Computed values

IrPtNi<sub>4</sub>Si<sub>6</sub> [Pmm2, No. 25] by DFT-HSE06 => computed band gap 0.00 eV
vacancy-ordered double perovskite Rb<sub>2</sub>TeCl<sub>6</sub> [Fm-3m, No. 225] by DFT (LDA) => computed band gap 2.19 eV; vs experimental value: optical gap = 2.38 eV (300 K, diffuse reflectance)
Ti4SnSb [P-6m2] by optB88-vdW => computed band gap 0.00 eV
Ni<sub>3</sub>Se<sub>2</sub> [Cmcm, No. 63], at the lattice parameters of Ni<sub>3</sub>S<sub>2</sub> by SOGGA => computed band gap 0.00 eV
CrTi<sub>5</sub>ZrN<sub>7</sub> [R3m, No. 160] by AM05 => computed band gap 0.00 eV
ordered CaNiSi<sub>0.75</sub>Ge<sub>0.25</sub> [R3, No. 146], at the lattice parameters of Ca<sub>4</sub>Pt<sub>4</sub>Si<sub>3</sub>Ge by HSE12s => computed band gap 0.00 eV
FeSi-type RuSi [P2<sub>1</sub>3, No. 198], +1.5% biaxial strain parallel to (111) by DFT-HSE06 => computed band gap 0.73 eV; vs experimental value: unstrained RuSi (P213): band gap = 0.31 eV (activated resistivity)
C<sub>6</sub>H<sub>6</sub>N<sub>2</sub>O<sub>4</sub>Se [Cc, No. 9] by HSE06+D3 => computed band gap 3.91 eV
Pb<sub>3</sub>SeTe<sub>2</sub> [I4/mmm, No. 139] by evGW@r2SCAN => computed band gap 0.73 eV
Ru<sub>2</sub>Sb<sub>3</sub> [R-3c, No. 167], at the lattice parameters of Fe<sub>2</sub>Sb<sub>3</sub> by HSE12 => computed band gap 0.00 eV
Ag<sub>6</sub>PNbS<sub>8</sub> [P-4m2, No. 115] by DFT-HSE06 => computed band gap 2.54 eV
HfSn<sub>4</sub>S<sub>8</sub>Se<sub>2</sub> [C2/m, No. 12], -3% biaxial strain parallel to (001) by HSE06+D3(BJ) => computed band gap 0.93 eV
LuAlH<sub>6</sub> [R-3m, No. 166], at the lattice parameters of NdAlH<sub>6</sub> by DFT-PBEsol => computed band gap 1.69 eV
CH<sub>3</sub>SiNO [Pnma, No. 62], at 4 GPa by GW (G0W0@HSE06) => computed band gap 8.90 eV
Rb<sub>4</sub>AuI<sub>2</sub>Cl [P2/m, No. 10] by RS-DDH => computed band gap 5.07 eV
Nb<sub>2</sub>Co<sub>2</sub>GaAs [I-42d, No. 122] by DFT-PBEsol => computed band gap 0.73 eV